- monoclinic Pd3Sn4 (space group C2/m): AM05 calculated band gap Eg 0.00 eV
- orthorhombic BaCu3O4 (space group Cmmm), +3% uniaxial strain along [001]: HSE06 (remark: doubtful) calculated band gap Eg 2.64 eV
- orthorhombic AgAuCuVTe4 (space group P222): HISS calculated band gap Eg 1.10 eV
- IrBiTe (space group P213): HSE06 calculated band gap Eg 0.98 eV
- Rh5Ni (space group P4/mmm), -1% uniaxial strain along [001]: AM05 calculated band gap Eg 0.00 eV
- Ba2CdF6 (space group P-3m1): HSE06 calculated band gap Eg 7.11 eV
- tetragonal HfThCl8 (space group I-4m2), +1% biaxial strain in the (110) plane: HSE06 calculated band gap Eg 4.65 eV
- trigonal GeAs4STe6 (space group P-3m1): HSE06 calculated band gap Eg 0.50 eV
- orthorhombic MgB2C2 (space group Pnnm), at 15 GPa: MN12-L calculated band gap Eg 1.46 eV
- orthorhombic FeNbO4 (space group Pnc2): HSE06 (remark: not the ground state) calculated band gap Eg 3.16 eV; vs experiment: FeNbO4 (phase not stated): optical gap = 2.05 eV (indirect, photoelectrolysis quantum efficiency)
- trigonal CaZrP2O8 (space group P-3m1): r²SCANh+SOC calculated band gap Eg 5.05 eV
- wurtzite InAs: GW (G₀W₀@HSE06) calculated band gap Eg 0.53 eV; vs experiment: InAs (wurtzite, P63mc): band gap = 0.44 eV (nanostructure, 300 K, polarized photocurrent spectroscopy)
- LiAu2SbS4 (space group I-4), on the lattice of LiAg2SbS4: HSE12s calculated band gap Eg 1.02 eV
- rhombohedral Cd3SnSeTe3 (space group R3m): HSE06 calculated band gap Eg 1.15 eV
- tetragonal BaTiS3 (space group P4mm): HSE06 calculated band gap Eg 0.39 eV; vs experiment: BaTiS3 (hexagonal, P63cm): band gap = 0.3 eV (approximate value)
- tetragonal Al4NiZn3 (space group P4/mmm): HSE06 calculated band gap Eg 0.00 eV
- RuO2 (space group P42/mnm), +3.6% shear strain between [110] and [001]: HSE12s calculated band gap Eg 0.00 eV; vs experiment: unstrained RuO2 (rutile, P42/mnm): band gap = 0 eV (metallic, no gap)
- Ga4NP2As (space group R3m), at 6 GPa: HSE06 calculated band gap Eg 0.00 eV
- orthorhombic HgInF5 (space group Cmcm): DD-RSH-CAM calculated band gap Eg 7.13 eV
- wurtzite AlAs (space group P63mc), -2.4% uniaxial strain along [0001]: PBEsol+D3 calculated band gap Eg 1.44 eV; vs experiment: unstrained AlAs (F-43m): band gap = 2.17 eV (298 K)
- hexagonal CaHgO2 (space group P63/mmc): PBEsol (remark: doubtful: two programs disagree under PBEsol) calculated band gap Eg 2.23 eV
- monoclinic MgPb3Sn2Te6 (space group C2/m), at 8 GPa: HSE06 calculated band gap Eg 0.49 eV
- orthorhombic ZrSn2 (space group Cmcm): HSE06 calculated band gap Eg 0.00 eV
- chalcopyrite AgGaS2 (space group I-42d), -4.5% biaxial strain in the (001) plane, other dimensions held: optB88-vdW calculated band gap Eg 1.26 eV; vs experiment: unstrained AgGaS2 (chalcopyrite, I-42d): band gap = 2.73 eV (300 K)